K8Se3S [Pm-3m] was studied in DFT-PBEsol, where its average electron effective mass equals 0.32 m0.
Within PBEsol+D3(BJ), zinc-blende ZnSe [F-43m] is found to have an average electron effective mass of 0.08 m0. When it is measured, the electron mass is 0.16 m_e (zone-centre band edge, estimated for 0 K).
Within PBE+D3(BJ), T2-MgAl2C2 [P-3m1] (+0.8% biaxial strain in the (11-20) plane) is found to have an average electron effective mass of 0.36 m0.
ZrSiC2 [R3m] (+2.25% uniaxial strain along [0001], other dimensions held) was studied in DFT-PBEsol, where its average electron effective mass equals 0.49 m0.
ScGaN2 [P3m1] (+2% equibiaxial strain in (0001)) was studied in DFT-PBE, where its average electron effective mass equals 0.18 m0.
HfPtSi [F-43m] (-1.2% biaxial strain in the (001) plane) was studied in AM05+SOC (remark: doubtful), where its average electron effective mass equals 1.03 m0.
calcite-type InBO3 [R-3c] was studied in DFT (LDA), where its average electron effective mass equals 0.47 m0.
MgO [Fm-3m] (-2.4% equibiaxial strain in (111)) was studied in DFT-PBE, where its average electron effective mass equals 0.34 m0.
hexagonal La2O2S (+1.6% equibiaxial strain in (0001)) was studied in LAK, where its average electron effective mass equals 1.00 m0.
Within DFT (LDA), NaTlS2 [R-3m] is found to have an average electron effective mass of 0.36 m0.
O3-NaCoO2 [R-3m] (+1% biaxial strain in the (0001) plane) was studied in DFT-PBEsol, where its average electron effective mass equals 1.11 m0.
Within DFT (LDA), B2AlN3 [I-4m2] is found to have an average electron effective mass of 0.42 m0.
Within optB88-vdW, chalcopyrite LiGaTe2 (at p = 2 GPa) is found to have an average electron effective mass of 0.36 m0.
Within DFT (LDA), B3 ZnO (-1.2% [110] uniaxial strain) is found to have an average electron effective mass of 0.12 m0. In experiments on unstrained ZnO (phase not stated), the electron mass is 0.27 m_e (4 K).
Within vdW-DF, ZnSiN2 [R3m] is found to have an average electron effective mass of 0.21 m0.
Within DFT (LDA), berndtite (SnS2) [P-3m1] (-1% equibiaxial strain in (0001)) is found to have an average electron effective mass of 0.36 m0.
rock-salt BaTe [Fm-3m] (-0.75% [110] uniaxial strain) was studied in rSCAN (remark: doubtful), where its average electron effective mass equals 0.37 m0.
Within DFT-PBE, Zr2As2S [P-3m1] (remark: doubtful: the gap is so narrow that the bands may be inverted) is found to have an average electron effective mass of 0.40 m0.
InAlP2 [P-4m2] was studied in AM05, where its average electron effective mass equals 0.26 m0.
Within PBE+D3, rock-salt LiBr [Fm-3m] is found to have an average electron effective mass of 0.32 m0.
Within PBE+D3(BJ), perovskite CsCaF3 is found to have an average electron effective mass of 0.45 m0.
Na2Te [Fm-3m] (-1.6% biaxial strain in the (001) plane) was studied in DFT-PBEsol, where its average electron effective mass equals 0.21 m0.
rock-salt SrSe was studied in revPBE, where its average electron effective mass equals 0.41 m0.
Within DFT-PBE, antifluorite Li2Te [Fm-3m] is found to have an average electron effective mass of 0.35 m0.
Zn2STe [P3m1] was studied in DFT (LDA), where its average electron effective mass equals 0.14 m0.
Within DFT-PBEsol, ceria (CeO2) (+2% strain along [111], no Poisson relaxation) (remark: doubtful) is found to have an average electron effective mass of 3.40 m0.
CuAu-ordered InGaP2 [P-4m2] was studied in DFT-PBE, where its average electron effective mass equals 0.09 m0. In the lab, InGaP2 (alloy, F-43m) shows an electron mass of 0.092 m_e (film, optically detected cyclotron resonance).
zinc-blende SiGe (+1% (001) biaxial strain, out-of-plane dimension fixed) was studied in BLYP (remark: doubtful), where its average electron effective mass equals 0.03 m0.
Within SCAN, zinc-blende GaP [F-43m] (-1.2% equibiaxial strain in (001)) is found to have an average electron effective mass of 0.31 m0. When GaP (F-43m) is measured, the electron mass is 0.25 m_e (n-type, cyclotron mass, B along [100], pulsed-field cyclotron resonance).
Within DFT-PBEsol, Sc2InN3 [I4/mmm] (+0.75% equibiaxial strain in (001)) (remark: doubtful) is found to have an average electron effective mass of 0.29 m0.
CuCl [F-43m] (on the lattice of CuBr) was studied in GLLB-SC, where its average electron effective mass equals 0.32 m0. When unstrained CuCl (F-43m) is measured, the electron mass is 0.43 m_e.
Within DFT (LDA), In2GaN3 [P-3m1] (in the unit cell of Sc2GaN3) is found to have an average electron effective mass of 0.24 m0.